Sr₄N₂FBr (space group R-3m) by DFT-PBEsol (remark: doubtful) → hole effective mass mh* harmonically averaged over directions 2.485 m₀
NaCdI₃ (space group R-3), +1% biaxial strain in the (0001) plane by DFT (r2SCAN) → hole effective mass mh* harmonically averaged over directions 1.138 m₀
KCuBi₂O₂Se₂ (space group P-4m2), on the lattice of AgCuBi2O2Se2 by AM05 → hole effective mass mh* harmonically averaged over directions 0.611 m₀
4H-gallium monoselenide by r2SCAN+D3(BJ) → hole effective mass mh* harmonically averaged over directions 0.310 m₀; vs experiment: GaSe (P63mc): hole mass 1.33 m_e (film, 2 layers, in the basal plane, room-temperature ARPES)
α-krypton(II) fluoride, at 2 GPa by r2SCAN+D3(BJ) (remark: doubtful) → hole effective mass mh* harmonically averaged over directions 2.568 m₀
C₈H₉NOS (space group P-1), at 3 GPa by r2SCAN+D3(BJ) → hole effective mass mh* harmonically averaged over directions 2.019 m₀
SnHBr₃ (space group P6₃) by r2SCAN+D3(BJ) → hole effective mass mh* harmonically averaged over directions 2.749 m₀
ScSn2TaO6 (space group Fm-3m) by DFT (r2SCAN) → hole effective mass mh* harmonically averaged over directions 0.412 m₀, median of the energy distribution of optical transitions 5.606 eV
MgCd₂Te₃ (space group Cc) by DFT-PBEsol → hole effective mass mh* harmonically averaged over directions 0.240 m₀
LiBSe₂ (space group I-42d) by rSCAN → hole effective mass mh* harmonically averaged over directions 0.388 m₀, median of the energy distribution of optical transitions 6.348 eV
Ba2LiO2F (space group R-3m) by TASK → hole effective mass mh* harmonically averaged over directions 2.226 m₀
C2H4N2S2 (space group P21/c), at 4 GPa by rVV10 (remark: doubtful) → hole effective mass mh* harmonically averaged over directions 2.153 m₀
2H-copper aluminum dioxide, +0.5% biaxial strain in the (10-10) plane by hybrid DFT (HSE06) (remark: doubtful) → hole effective mass mh* harmonically averaged over directions 3.277 m₀; vs experiment: unstrained CuAlO2 (delafossite 3R, R-3m): hole mass 0.9 m_e (single crystal, in the basal plane, 300 K, ARPES)
wolframite-type MgWO4 (space group P2/c) by TM (remark: doubtful) → hole effective mass mh* harmonically averaged over directions 3.526 m₀
PbTiP₂O₈ (space group C2/m), on the lattice of CaTiP2O8 by DFT-PBEsol → hole effective mass mh* harmonically averaged over directions 0.972 m₀
Mg2HfO4 (space group C2/m) by DFT-PBEsol → hole effective mass mh* harmonically averaged over directions 0.861 m₀, median of the energy distribution of optical transitions 9.089 eV
Mg₂AgF₅ (space group Cmcm) by vdW-DF2 (remark: doubtful) → hole effective mass mh* harmonically averaged over directions 4.878 m₀
tetradecafluoropentacene (space group P2₁/c) by r2SCAN+D3(BJ) → hole effective mass mh* harmonically averaged over directions 2.031 m₀
LiAlSiGeO₆ (space group P2) by DFT (r2SCAN) → hole effective mass mh* harmonically averaged over directions 2.466 m₀
Ba₃Sc₂Cu₂O₅S₂ (space group I4/mmm), +1% biaxial strain in the (110) plane, other dimensions held by DFT (r2SCAN) → hole effective mass mh* harmonically averaged over directions 1.323 m₀, energy relative to the unstrained structure 1.806 meV/atom, avg. in-plane stress (+ = tension) 2.058 GPa
CdBiAsO₅ (space group P-1), -1.5% biaxial strain in the (001) plane by DFT-PBEsol (remark: doubtful) → hole effective mass mh* harmonically averaged over directions 2.183 m₀
barium chromate(VI) (space group I4₁/a) by LAK → hole effective mass mh* harmonically averaged over directions 2.437 m₀
C₂₆H₂₆S₂ (space group P-1), at 4 GPa by SCC-DFTB+LJ (tight binding) → hole effective mass mh* harmonically averaged over directions 2.877 m₀
Mg₃Cd₃S₄Se₂ (space group P3m1) by DFT-PBEsol → hole effective mass mh* harmonically averaged over directions 0.454 m₀